formula & symmetry & case & functional & remark & result & measured \\
\hline
Bi2Ca2KCs & P4mm, tetragonal & - & DFT (r2SCAN) & - & median energy of the optical transitions 3.508 eV & - \\
W3S2 & I4/mmm, tetragonal & - & LDA (VWN) & - & density of states within about 0.2 eV of the Fermi level 0.792 states/eV per atom & - \\
GaZnNi4Hf2 & P-3m1, trigonal & +1.6% strain applied along the [1-100] axis & LAK & - & density of states within about 0.2 eV of the Fermi level 0.610 states/eV per atom & - \\
SnSi3C2Ge2 & Cm, monoclinic & external pressure of 6 GPa & DFT (r2SCAN) & - & density of states within about 0.2 eV of the Fermi level 0.205 states/eV per atom & - \\
AuPdV2 & P4/mmm, tetragonal & - & hybrid DFT (HSE06) & - & volume 14.3 Å³/atom & - \\
LaYAl2 & Fm-3m & - & DFT (LDA) & doubtful: it includes the strain energy of another functional's geometry & energy relative to the P4/mmm structure 6.88 meV/atom & - \\
Pb3Mn5S8 & P3m1 & - & PET-OMat-S (machine-learned potential) & not the ground state & formation energy -0.46 eV/atom & - \\
Ag2Au2Ti7Zr & I4mm, tetragonal & biaxially strained by +0.75% in the (001) plane & vdW-DF-cx & - & density of states within about 0.4 eV of the Fermi level 0.775 states/eV per atom & - \\
MoLi2NaO4 & P-42c, tetragonal & - & hybrid DFT (HSE06) & - & calculated band gap 2.15 eV & - \\
SnAuAs & C2, monoclinic & - & TM & doubtful: it relaxed to a cell whose proportions differ from the given one's by over 8% & volume 23.4 Å³/atom & - \\
AgCuPd2La2Ca2 & Cm, monoclinic & external pressure of 1.5 GPa & hybrid DFT (HSE06) & - & volume 25.2 Å³/atom & - \\
Fe2Ni5Mn & I4/mmm, tetragonal & biaxially strained by -1% in the (001) plane & DFT (r2SCAN) & - & magnetic moment 1.54 μB/atom & - \\
NiPt & R-3m, rhombohedral & spins antiparallel between neighbouring (10-11) planes & BEEF-vdW & - & density of states within about 0.4 eV of the Fermi level 1.841 states/eV per atom; largest spin moment on one atom 0.287 μB & Ni0.5Pt0.5 (alloy, Fm-3m): ordered moment 0.28 μB (for Ni, magnetic diffuse neutron scattering) \\
ordered Sn0.5Ge0.5As & I-42d, tetragonal & - & WC & - & formation energy 0.13 eV/atom & - \\
Ag3BrI2 & Imm2 & - & DFT (LDA) & - & electron effective mass 0.16 m_e & - \\
Al2Ga3P4As & R3m, rhombohedral & - & LAK & doubtful: it includes the strain energy of another functional's geometry & formation energy -0.62 eV/atom & - \\
FeSbSe & P2_1/c, monoclinic & +2.4% biaxial strain in (001), no Poisson relaxation & PET-OMat-S (machine-learned potential) & - & energy relative to the unstrained cell 19.91 meV/atom; mean in-plane stress, positive in tension 6.732 GPa & - \\
Fe13Ba2O22 & Cmce, orthorhombic & - & hybrid DFT (HSE06) & - & magnetic moment 1.73 μB/atom & - \\
MoHf4 & Fmmm, orthorhombic & - & mBEEF & - & density of states within about 0.2 eV of the Fermi level 1.414 states/eV per atom & - \\
TiSe3 & Cmcm, orthorhombic & - & GFN1-xTB (tight binding) & - & density of states within about 0.2 eV of the Fermi level 0.236 states/eV per atom & - \\
AuBGeS4 & I-4, tetragonal & - & PET-MAD-S 1.6 (machine-learned potential) & - & elastic constant C44 18.03 GPa; Poisson's ratio (Hill average) 0.358; longitudinal speed of sound in a polycrystal 4.388 km/s; transverse speed of sound in a polycrystal 2.066 km/s; elastic Debye temperature 255.8 K & - \\
SnLa2SrO6 & R-3, rhombohedral & - & G0W0+BSE & - & refractive index at 589 nm with excitons 2.033 & - \\
Pb5S2Se2Te & R3m, rhombohedral & - & mTASK & doubtful & electron effective mass 0.21 m_e & - \\
AuNi2Pd9 & P4/mmm, tetragonal & external pressure of 3 GPa & DFT (r2SCAN) & - & calculated band gap 0.00 eV & - \\